compound; space group; system; theory; cell volume per atom [Å³/atom]; expt.
rhombohedral WMo; R3, No. 146; +1% uniaxial strain along [1-100]; EAM (force field); 17; -
tetragonal Ta2V3CN4; I4/mmm, No. 139; -; PET-MAD-S 1.6 (machine-learned potential); 10; -
TiSiC2; P3m1; +0.75% biaxial strain in the (0001) plane; MACE-MPA-0+D3(BJ) (machine-learned potential); 11; -
trigonal InScN2; P3m1, No. 156; -; BLYP; 16; -
K3NbO8; I-42m; -; SevenNet-0 (machine-learned potential); 16; -
gamma-Ca2SiO4; -; -2% biaxial strain in the (100) plane; PET-OMat-S (machine-learned potential); 14; unstrained Ca2SiO4 (Pnma): volume = 13.72 Å³/atom (diffraction)
monoclinic Ba2H6CoO6; P2_1/c, No. 14; +3.6% biaxial strain in the (010) plane; SevenNet-l3i5 (machine-learned potential); 12; unstrained Ba2H6CoO6 (P21/c): volume = 10.73 Å³/atom (298 K, diffraction)
LiOsSi2O6; Fm-3m; -; PBE; 11; -
TaNbP2; Imm2; +0.8% biaxial strain in the (001) plane; SevenNet-l3i5 (machine-learned potential); 16; -
wurtzite LiI; -; -; PBE; 34; LiI (Fm-3m): volume = 27.00 Å³/atom (diffraction)
rhombohedral Fe2CuNi; R-3m, No. 166; -; SevenNet-0 (machine-learned potential); 11; -
Zn2SSe; P-4m2; +0.8% biaxial strain in the (110) plane; Stillinger-Weber (force field); 22; -
orthorhombic W3ZrSe8; Pmm2, No. 25; -; PBE+D3(BJ); 21; -
Ta2NbN3; R32; -; r2SCAN; 11; -
orthorhombic CuSbF2Br2; Pmn2_1, No. 31; -; SevenNet-l3i5+D3(BJ) (machine-learned potential); 20; -
cubic MoW3; Fm-3m, No. 225; +2% biaxial strain in the (001) plane; EAM (force field); 16; -